Ge₂SeS (Pmc2₁, #26) was studied in HSE06, where its theoretical band-gap energy equals 0.4 eV. In experiments on Ge2SeS (alloy, Pnma), the band gap is 1.38 eV (polarised absorption and photoreflectance).
Mn₄RuCu (P4/nmm, #129) was studied in r2SCAN, where its net spin moment equals 0.0 μB per atom.
Na₃Li (Pm3̄n, #223) was studied in r2SCAN, where its formation energy per atom equals 0.0 eV atom⁻¹.
Within r2SCAN, TaIrBe (Pnma, #62) is found to have a ρ of 15.87 g/cm³, an E_hull (compound itself excluded from the hull) of 44 meV per atom, an atomization energy per atom of 6.92 eV atom⁻¹ and a Fermi-level density of states of 0.45 per eV per atom.
Eu₂CoGa₆ (Fm3̄m, #225) was studied in PBE, where its ρ equals 7.57 g/cm³, its E_hull (compound itself excluded from the hull) equals 6 meV per atom, its atomization energy per atom equals 3.21 eV atom⁻¹ and its Fermi-level density of states equals 0.67 per eV per atom.
CsVF₃ (P6₃/mmc, #194) was studied in r2SCAN+U, where its maximum local magnetic moment equals 2.26 μ_B, its magnetization equals 0.00 T and its ferromagnetic stabilization energy relative to the lowest competing magnetic order equals -53 meV per magnetic atom.
LiAgS (P4₂/ncm, #138) was studied in r2SCAN, where its theoretical minimum direct band gap equals 2.41 eV.
Within r2SCAN, Rh₅Pt₃Ge₄ (Pm, #6) is found to have a ρ of 13.30 g/cm³, an E_hull (compound itself excluded from the hull) of 9 meV per atom, an atomization energy per atom of 5.42 eV atom⁻¹ and a Fermi-level density of states of 0.53 per eV per atom.
K₂TiSiO₅ (P1, #1) was studied in r2SCAN, where its net spin moment equals 0.0 μB per atom.
Within r2SCAN+rVV10, tetraphosphorus pentasulfide (P2₁/m, #11) is found to have a net spin moment of 0.0 μB per atom.
CsBiHf₂O₆ (Pmn2₁, #31) was studied in r2SCAN, where its mean atomic volume equals 15 Å³/atom.
SrHgCl4 (I41/a) was studied in r2SCAN+rVV10, where its mean atomic volume equals 27 Å³/atom.